DFT results

Task: estimate the PET-OMAD-S (machine-learned potential) result for a (100)-oriented surface of ordered Hf0.5Zr0.5C [P4/nmm] (film thickness 8.2 Å).
Answer: surface energy 3.6 J/m2

Task: estimate the optB88-vdW result for a neutral Se-on-S antisite in WSSe [P-6m2] (24-atom cell, from the pure elements) (remark: doubtful: it includes the strain energy of another functional's geometry).
Answer: formation energy 0.8 eV

Task: estimate the PBE result for a Co atom occupying a Ru lattice site in RuAsP [Pmn21] (1-in-8 replacement) (remark: doubtful).
Answer: net spin moment of the cell 0.969 μB

Task: estimate the LAK result for a (001)-oriented surface of B1 lithium chloride (film thickness 10.2 Å).
Answer: electron affinity 0.8 eV

Q: What does PBE+D3 give for a sheet of Sn4S7Se [Cm] (2 layers) (remark: doubtful)?
A: The electron affinity is 5.5 eV.

Task: estimate the PET-OMAD-S (machine-learned potential) result for wurtzite cadmium telluride.
Answer: formation energy -0.4 eV/atom
In the lab, CdTe (zincblende, F-43m) shows a formation enthalpy of -100 kJ/mol, or -0.518 eV/atom.

Q: What does r²SCAN give for LuBa2Cu3O6 [P4/mmm]?
A: The formation energy is -2.1 eV/atom.

Task: estimate the PBEsol0 result for GeSi2N4 [Cc].
Answer: calculated widest gap near the Fermi level 5.497 eV and calculated gap between filled and empty levels 5.497 eV

Task: estimate the PBEsol result for CdMgZn4O6 [R3].
Answer: volume 13 Å³/atom

Task: estimate the MACE-MPA-0 (machine-learned potential) result for ordered Ta0.5Nb1.5O5 [Pm].
Answer: volume 15 Å³/atom

Task: estimate the PBEsol result for Te substituting for Cl in orthorhombic CaCl2 [Pnnm] (1 in 16).
Answer: substitution energy 3.6 eV

Task: estimate the HSE06 result for a Ga atom occupying a Be lattice site in beta-beryllia (1-in-16 replacement).
Answer: calculated widest gap near the Fermi level 5.437 eV, calculated gap between filled and empty levels 1.000 eV, net spin moment of the cell 0.968 μB and largest spin moment on one atom 0.340 μB
In the lab, undoped BeO (wurtzite, P63mc) shows a band gap of 10.6 eV.

Task: estimate the r²SCAN result for Pt2Mo-type VNi2 [Immm].
Answer: density of states within about 0.2 eV of the Fermi level 0.859 states/eV per atom and mean Fermi velocity 3.485 10⁵ m/s

Q: What does PBEsol give for GeSiN2O [Cm]?
A: The calculated band gap is 3.6 eV.

Task: estimate the r²SCAN result for a (11-20)-oriented surface of ordered Sc0.5In0.5N [R-3m] (film thickness 8.2 Å).
Answer: surface energy 2.4 J/m2

Q: What does HSE06 give for the neutral N self-interstitial in ordered Sc0.25Ga0.25Al0.5N [Pm] (supercell of 32 atoms)?
A: The calculated gap between filled and empty levels is 1.924 eV, the net spin moment of the cell is 1 μB and the largest spin moment on one atom is 0.297 μB.

Q: What does revPBE+D3(BJ) give for a (101)-oriented surface of CaCdF4 [P4/mmm] (film thickness 12.7 Å) (remark: doubtful: it includes the strain energy of another functional's geometry)?
A: The surface energy is 0.6 J/m2.

Task: estimate the rev-vdW-DF2 result for a Ga atom occupying a Si lattice site in strontium disilicide [P4132] (1-in-16 replacement).
Answer: calculated gap between filled and empty levels 0.000 eV

Q: What does SevenNet-0+D3(BJ) (machine-learned potential) give for a neutral O vacancy in GaSc3O6 [R-3] (40-atom cell, from the pure elements)?
A: The formation energy is 6.2 eV.

Q: What does HSE03 give for a (001) film of ScN (about 14 Å thick)?
A: The ionization energy is 4.0 eV.

Task: estimate the PET-OMat-S (machine-learned potential) result for BiVP2Br2 [Pm] (remark: doubtful: it includes the strain energy of another functional's geometry).
Answer: formation energy -0.2 eV/atom

Q: What does HSE06@PBE give for a film, in (100) orientation, of gallium(III) oxide (film thickness ~12 Å)?
A: The electron affinity is 4.4 eV.

Q: What does PW91 give for ordered PbSn0.5Si0.5O3 [R-3] (remark: doubtful: it includes the strain energy of another functional's geometry)?
A: The formation energy is -1.7 eV/atom.

Q: What does PBE give for a (10-10)-oriented surface of IrCo [P63/mmc] (film thickness 6.9 Å) (remark: not the ground state)?
A: The work function is 5.0 eV.

Q: What does PBEsol give for a (10-10)-oriented surface of CdZn2Se3 [P63mc] (film thickness 3.5 Å)?
A: The surface energy is 0.3 J/m2.

Q: What does HSE06 give for a nanosheet of ordered Hf0.5Zr0.5Se2 [C2/m] (2-layer stack)?
A: The calculated smallest direct gap is 0.985 eV.

Task: estimate the r²SCAN result for SbVO4 [I-4m2] (remark: not the ground state).
Answer: density of states within about 0.2 eV of the Fermi level 0.109 states/eV per atom, spin polarisation near the Fermi level 99.40 % and largest spin moment on one atom 1.532 μB

Q: What does r²SCAN give for WMo2VS6O2 [Cm] (remark: doubtful: it includes the strain energy of another functional's geometry)?
A: The energy of mixing from WMo2VS8 and WMo2VO8 in the Cm structure is 33.12 meV/atom.

Q: What does PBE give for a (11-20)-oriented surface of bismuth antimonide [R3m] (film thickness 11.2 Å)?
A: The surface energy is 0.4 J/m2.

Q: What does r²SCAN give for ordered Zr0.2Ti0.8N [R-3m]?
A: The lattice constant a is 3.045 Å and the lattice constant c is 37.33 Å.

Q: What does PBE+D3(BJ) give for a nanosheet of Sb2SSeTe [R3m] (1-layer slab)?
A: The formation energy is -0.1 eV/atom.

Q: What does PBE give for a (010)-oriented surface of ordered Ga0.25Al0.75N [Cm] (film thickness 7.8 Å) (remark: doubtful: it includes the strain energy of another functional's geometry)?
A: The surface energy is 2.1 J/m2.